Calculated properties

r2SCAN meta-GGA gives the (0001) Mn2GeO6 surface in P-31m, no. 162 (remark: may be polar) a surface energy of 1.98 J/m2.
r2SCAN meta-GGA predicts that AgAlP2S6 in C2, no. 5 has a bulk modulus of 26 GPa.
vdW-DF-cx gives Ga3W2Se7 in P-6, no. 174 a formation energy of -0.54 eV/atom.
r²SCAN+rVV10, against HSE06's band edges gives P_S in (As4S4)(S8)4 in C222, no. 21 a defect's acceptor level, above the valence-band top of 1.42 eV, a defect's deepest level, from the nearer band edge of 1.21 eV, a peak energy of the acceptor's emission of 1.25 eV and a defect's classical barrier to capture of 2.37 eV.
HSE06 hybrid DFT predicts that Gd3As5O12 in I-43m, no. 217 has a calculated least direct gap of 4.67 eV.
r²SCAN+rVV10 gives PdAlTe2 in I-42d, no. 122 a formation energy of -0.31 eV/atom.
Measurements on BaCuSeF (P4/nmm) find a band gap of 3.0 eV (optical measurement). HSE06 hybrid DFT predicts that BaCuSeF in P4/nmm has a calculated least direct gap of 2.55 eV.
r2SCAN meta-GGA predicts that Hf12Ga4Sn5B12 in P31m, no. 157 has a bulk modulus of 150 GPa.
optB88-vdW gives PdTeO3 in P21/m, no. 11 a magnetic moment of 0.00 μB/atom.
r²SCAN+rVV10 predicts that BaSn2TeSe2 in P-3m1, no. 164 has a formation energy of -0.99 eV/atom.
r2SCAN meta-GGA gives the (131) Hf6C5 surface in C2/m, no. 12 a surface energy of 2.00 J/m2.
r²SCAN+rVV10 predicts that BaAgZnAlTe4 in I-4 has a shear modulus of 8 GPa and a Young's modulus of 21 GPa.
r²SCAN+rVV10 gives the (001) PbBr2 surface in Pca21, no. 29 a surface energy of 0.29 J/m2.
r2SCAN meta-GGA predicts that the (11-28) Ba3SbBO3 surface in P63/mmc, no. 194 has an ionization potential of 2.81 eV.
In the lab, LaAlO3 (R-3c) shows a formation enthalpy of -1801.6 kJ/mol (perovskite, 298 K). HSE06 hybrid DFT predicts that rhombohedral perovskite LaAlO3 has a formation energy of -3.44 eV/atom.
r²SCAN+rVV10 gives Na2Ba2O3 in R-3m, no. 166 a formation energy of -2.19 eV/atom.
DFT-LDA gives FeCoAs in F-43m, no. 216 (compare: mixture) a volume in LDA of 12.95 Å³ per atom, a formation energy in LDA of -0.069 eV per atom and a largest moment on an atom in LDA of 2.54 μB.
r2SCAN meta-GGA gives Fe3AlSi2 in P4/mmm, no. 123 a density of 6.60 g/cm³, an energy above competing phases of 18 meV/atom, a cohesive energy of 4.76 eV/atom and a states at Fermi level of 0.52 per eV per atom.
r²SCAN+D4 predicts that Al2GeS4 in P-3m1, no. 164 has a magnetic moment of 0.00 μB/atom.
r²SCAN+rVV10 gives ordered Zr1.5Ti1.5Mo2Te1.5Se3.5S5 in P3, no. 143 a density of 5.02 g/cm³, an energy above competing phases of 22 meV/atom, a cohesive energy of 5.00 eV/atom and a states at Fermi level of 0.12 per eV per atom.
r²SCAN+rVV10 predicts that TlF3·H2O in C2/m, no. 12 has a density of 6.18 g/cm³, an energy above competing phases of 16 meV/atom and a cohesive energy of 3.42 eV/atom.
r2SCAN meta-GGA gives Ca2Ti3Ge4 in P21/c, no. 14 a largest atomic moment of 0.60 μB, a magnetisation of 0.14 T, a size of the spin polarisation at Fermi level of 47 % and a lead of parallel spins over the best other order of 10.2 meV per magnetic atom.
r²SCANh predicts that Cd2Zn2PS2Br in P2221 has a magnetic moment of 0.00 μB/atom.
r2SCAN meta-GGA predicts that the (02-21) surface of Ba2CaB2N4 in R-3m (remark: perhaps lowered by a distortion) has a surface energy of 1.03 J/m2.
r2SCAN meta-GGA predicts that Cu2MgGeTe4 in I-4, no. 82 has a volume of 28.5 Å³/atom.
r2SCAN meta-GGA predicts that La24Cu21Sb32 in R3, no. 146 has a volume of 25.0 Å³/atom.
r2SCAN meta-GGA gives AcRhGe3 in I4mm a volume of 20.7 Å³/atom.
r2SCAN meta-GGA gives the (11-1) Ba2MoO3F4 surface in Cc, no. 9 a surface energy of 0.53 J/m2.
r2SCAN meta-GGA gives YHf2ZrN5 in Cmcm, no. 63 a volume of 12.7 Å³/atom.
r2SCAN meta-GGA gives SrCaLaCu2ZnSi3 in C2/m a volume of 21.6 Å³/atom.
r2SCAN meta-GGA gives YScC in F-43m, no. 216 a formation energy of -0.46 eV/atom.
r2SCAN meta-GGA gives Li9Ti20N30 in C2, no. 5 a bulk modulus of 198 GPa.